Simulation summary

Q: What does HSE give for tetragonal Li₂PbZnO₄ [I4̄2m]?
A: The calculated direct gap E_g^dir is 2.25 eV.

Q: What does HSE give for MgCN2 [R-3m]?
A: The calculated direct gap E_g^dir is 5.92 eV.

Task: estimate the HSE result for monoclinic CsAgAu₂S₂ [C2/m].
Answer: calculated direct gap E_g^dir 2.45 eV

Task: estimate the HSE result for trigonal cesium hexafluorostannate [P3̄m1].
Answer: calculated direct gap E_g^dir 8.05 eV

Task: estimate the HSE result for tetragonal Bi₂ZrO₄Cl₂ [I4/mmm].
Answer: calculated direct gap E_g^dir 4.25 eV

Q: What does HSE give for orthorhombic BiZr₂F₁₁ [Ibam]?
A: The calculated direct gap E_g^dir is 6.62 eV.

Q: What does HSE give for rhombohedral Ba₂BiInO₆ [R3̄]?
A: The calculated direct gap E_g^dir is 1.47 eV and the D_calc is 7.69 g/cm3.

Q: What does r2SCAN+rVV10 give for 2H-lead iodide?
A: The calculated direct gap E_g^dir is 2.58 eV.
Measurements on it find a band gap of 2.34 eV (298 K).

Q: What does HSE give for cubic Ba₂PCl [Fd3̄m]?
A: The calculated direct gap E_g^dir is 1.79 eV.

Task: estimate the HSE result for tetragonal Cs₂TeI₄ [P4/mmm].
Answer: calculated direct gap E_g^dir 1.98 eV

Task: estimate the HSE result for orthorhombic CsErZnSe₃ [Cmcm] (remark: 4f levels left out).
Answer: calculated direct gap E_g^dir 3.14 eV
As measured, CsErZnSe3 (Cmcm) has an optical gap of 2.56 eV (for the face normal to the 10.9 Å axis, at an unstated temperature, by optical absorption, on a single crystal).

Task: estimate the HSE result for tetragonal AgZn₂GaSe₄ [I4̄2m].
Answer: calculated direct gap E_g^dir 1.89 eV

Task: estimate the HSE result for tetragonal CsSrSb [P4/nmm].
Answer: calculated direct gap E_g^dir 2.06 eV

Task: estimate the r2SCAN+rVV10 result for hexagonal KSb₄O₆I [P6/mmm].
Answer: calculated direct gap E_g^dir 2.96 eV

Q: What does r2SCAN+rVV10 give for triclinic TaNbO₂N₂ [P1̄]?
A: The calculated direct gap E_g^dir is 2.27 eV.

Q: What does HSE give for triclinic V₂Mo₂O₁₁ [P1̄]?
A: The calculated direct gap E_g^dir is 2.68 eV.

Task: estimate the HSE result for SnGeS2 [P21/m].
Answer: calculated direct gap E_g^dir 1.31 eV

Q: What does HSE give for orthorhombic Rb₄MgHgF₈ [Cmmm]?
A: The calculated direct gap E_g^dir is 5.51 eV.

Q: What does HSE give for orthorhombic Cs₂PdP₂ [Cmcm]?
A: The calculated direct gap E_g^dir is 1.81 eV.

Task: estimate the HSE result for hexagonal LiRaAl₄O₆N [P6₃mc].
Answer: calculated direct gap E_g^dir 6.43 eV

Task: estimate the HSE result for tetragonal Tl₂ICl [P4/mmm].
Answer: calculated direct gap E_g^dir 2.46 eV

Task: estimate the HSE result for monoclinic yttrium chloride [C2/m].
Answer: calculated direct gap E_g^dir 6.13 eV

Q: What does HSE give for cotunnite-type lead bromide?
A: The calculated direct gap E_g^dir is 4.18 eV.
Measurements on PbBr2 (Pnma) find a band gap of 4.23 eV (from exciton spectrum).

Task: estimate the HSE result for rhombohedral cesium magnesium chloride [R3̄m].
Answer: calculated direct gap E_g^dir 6.69 eV
Experiment gives CsMgCl3 (P63/mmc) a band gap of 8.5 eV.

Task: estimate the HSE result for trigonal LiBe₃AlO₅ [P3m1].
Answer: calculated direct gap E_g^dir 9.13 eV

Q: What does r²SCAN give for Cd2B2O5 [P-1]?
A: The calculated direct gap E_g^dir is 3.19 eV.

Q: What does HSE give for rhombohedral ScGa₇Al₂O₁₅ [R3̄]?
A: The calculated direct gap E_g^dir is 5.34 eV and the calculated band gap with SOC is 5.25 eV.

Q: What does HSE06+D3 give for cubic zinc telluride [F4̄3m]?
A: The calculated direct gap E_g^dir is 2.42 eV, the D_calc is 5.81 g/cm3 and the E_hull (compound itself excluded from the hull) is -322 meV atom⁻¹.
Measurements on it find a band gap of 2.3 eV (300 K) and a density of 5.636 g/cm³ (zincblende).

Q: What does HSE give for Ge2SeS [P21/m]?
A: The calculated direct gap E_g^dir is 1.64 eV.
Measurements on Ge2SeS (alloy, Pnma) find a smallest direct gap of 1.38 eV (polarised absorption and photoreflectance).

Task: estimate the HSE result for tetragonal NaTlHgF₆ [I4mm].
Answer: calculated direct gap E_g^dir 2.21 eV

Task: estimate the HSE result for monoclinic magnesium pyrovanadate [C2/m].
Answer: calculated direct gap E_g^dir 4.19 eV

Task: estimate the HSE06+D3 result for orthorhombic Cu₂Al₂SeS₃ [Cmm2].
Answer: calculated direct gap E_g^dir 2.50 eV, D_calc 3.98 g/cm3 and E_hull (compound itself excluded from the hull) 19 meV atom⁻¹